{"formula": "Rb2TeF6", "sg": "Fm-3m, no. 225", "xc": "DFT (PBEsol)", "lowest q = 0 optical phonon frequency ν_opt (minus sign if imaginary) [1/cm]": 21.68}
{"formula": "Pd2ThSi2", "sg": "I4/mmm, no. 139", "xc": "DFT (PBEsol)", "lowest q = 0 optical phonon frequency ν_opt (minus sign if imaginary) [1/cm]": 95.25}
{"formula": "ordered Sn0.25Si0.75", "sg": "Fmm2, no. 42", "case": "(010) plane strained biaxially by +1.5%, remaining dimensions unchanged", "xc": "DFT (PBE)", "lowest q = 0 optical phonon frequency ν_opt (minus sign if imaginary) [1/cm]": 99.46}
{"formula": "In6ZnGeN8", "sg": "P3m1, no. 156", "xc": "GFN1-xTB (tight binding)", "lowest q = 0 optical phonon frequency ν_opt (minus sign if imaginary) [1/cm]": 58.01}
{"formula": "ordered Hf0.5Ti0.5NiSn", "sg": "Pmn21, no. 31", "case": "(100) plane strained biaxially by +4.5%, remaining dimensions unchanged", "xc": "DFT (PBE)", "lowest q = 0 optical phonon frequency ν_opt (minus sign if imaginary) [1/cm]": 69.88}
{"formula": "hcp Ni", "sg": "P63/mmc", "xc": "DFT (PBE)", "lowest q = 0 optical phonon frequency ν_opt (minus sign if imaginary) [1/cm]": 130.8}
{"formula": "ordered ZnSe0.5Te0.5", "sg": "P3m1, no. 156", "xc": "Stillinger-Weber (force field)", "lowest q = 0 optical phonon frequency ν_opt (minus sign if imaginary) [1/cm]": 32.58}
{"formula": "NaLaTi2O6 (sodium lanthanum titanate)", "sg": "P4/mmm, no. 123", "xc": "SevenNet-0 (machine-learned potential)", "lowest q = 0 optical phonon frequency ν_opt (minus sign if imaginary) [1/cm]": -72.88}
{"formula": "delafossite cuprous aluminate", "sg": "R-3m, no. 166", "xc": "DFT (PBE)", "lowest q = 0 optical phonon frequency ν_opt (minus sign if imaginary) [1/cm]": 152.1, "mean clamped-ion dielectric constant": 5.511, "n_avg (long-wavelength limit, mean over directions)": 2.348, "optical birefringence (extraordinary minus ordinary)": -0.308, "measured": "electronic permittivity = 3.6 (single crystal, along c, refractive index from interference fringes)"}
{"formula": "Nb5TaTiN7", "sg": "I4mm, no. 107", "xc": "PET-OMat-S (machine-learned potential)", "lowest q = 0 optical phonon frequency ν_opt (minus sign if imaginary) [1/cm]": 48.97}
{"formula": "LiGaTe2 (lithium gallium telluride)", "sg": "R-3m, no. 166", "xc": "PET-OMAD-S (machine-learned potential)", "lowest q = 0 optical phonon frequency ν_opt (minus sign if imaginary) [1/cm]": 52.90}
{"formula": "AuLaO2", "sg": "P-6m2, no. 187", "xc": "SevenNet-0 (machine-learned potential)", "remark": "doubtful: it relaxed to a cell whose proportions differ from the given one's by over 8%", "lowest q = 0 optical phonon frequency ν_opt (minus sign if imaginary) [1/cm]": -104.7}
{"formula": "TiHfSi", "sg": "P63/mmc", "case": "-1.2% biaxial strain in the (0001) plane", "xc": "DFT (PBEsol)", "lowest q = 0 optical phonon frequency ν_opt (minus sign if imaginary) [1/cm]": 88.40}
{"formula": "RbBr (rubidium bromide)", "sg": "Pm-3m, no. 221", "case": "-2% (001) biaxial strain", "xc": "PBEsol+D3(BJ)", "lowest q = 0 optical phonon frequency ν_opt (minus sign if imaginary) [1/cm]": 97.68, "mean clamped-ion dielectric constant": 3.174, "n_avg (long-wavelength limit, mean over directions)": 1.782, "optical birefringence (extraordinary minus ordinary)": 0.003, "measured": "unstrained RbBr (Fm-3m): refractive index = 1.56 (at 488 nm); unstrained RbBr (NaCl type, Fm-3m): electronic permittivity = 2.3 (infrared reflectivity oscillator fit)"}
{"formula": "HfSiO4 (hafnium silicate)", "sg": "I-4m2, no. 119", "case": "+0.75% (001) biaxial strain", "xc": "DFT-LDA", "lowest q = 0 optical phonon frequency ν_opt (minus sign if imaginary) [1/cm]": 160.8, "mean clamped-ion dielectric constant": 3.884, "n_avg (long-wavelength limit, mean over directions)": 1.971, "optical birefringence (extraordinary minus ordinary)": 0.035, "measured": "unstrained HfSiO4 (phase not stated): electronic permittivity = 3.8"}
{"formula": "wurtzite HgS", "sg": "P63mc", "case": "-3.6% uniaxial strain along [11-20], other dimensions held", "xc": "PET-MAD-S 1.6 (machine-learned potential)", "lowest q = 0 optical phonon frequency ν_opt (minus sign if imaginary) [1/cm]": 19.96}
{"formula": "In4TeSe2S", "sg": "R3m", "xc": "PBE+D3(BJ)", "lowest q = 0 optical phonon frequency ν_opt (minus sign if imaginary) [1/cm]": 19.53}
{"formula": "WSSe", "case": "2D sheet, -1.2% in-plane biaxial strain", "xc": "r2SCAN meta-GGA", "lowest q = 0 optical phonon frequency ν_opt (minus sign if imaginary) [1/cm]": 204.8}
{"formula": "BAs (boron arsenide)", "case": "2D sheet", "xc": "DFT (PBE)", "lowest q = 0 optical phonon frequency ν_opt (minus sign if imaginary) [1/cm]": 191.5}
{"formula": "AlGa2As3", "sg": "P3m1, no. 156", "xc": "DFT-LDA", "lowest q = 0 optical phonon frequency ν_opt (minus sign if imaginary) [1/cm]": 56.03}
{"formula": "ordered Sn0.25Ge0.25Si0.5O2", "sg": "P3m1, no. 156", "xc": "MACE-MPA-0 (machine-learned potential)", "lowest q = 0 optical phonon frequency ν_opt (minus sign if imaginary) [1/cm]": -184.8}
{"formula": "RbNiCl3", "sg": "P63/mmc", "case": "-1.5% biaxial strain in the (0001) plane", "xc": "DFT (PBE)", "lowest q = 0 optical phonon frequency ν_opt (minus sign if imaginary) [1/cm]": 34.58}
{"formula": "SnZr2HfO8", "sg": "C222, no. 21", "xc": "MACE-MPA-0+D3(BJ) (machine-learned potential)", "lowest q = 0 optical phonon frequency ν_opt (minus sign if imaginary) [1/cm]": 98.90}
{"formula": "CsKF2", "sg": "P4/mmm", "xc": "DFT (PBEsol)", "lowest q = 0 optical phonon frequency ν_opt (minus sign if imaginary) [1/cm]": -28.13}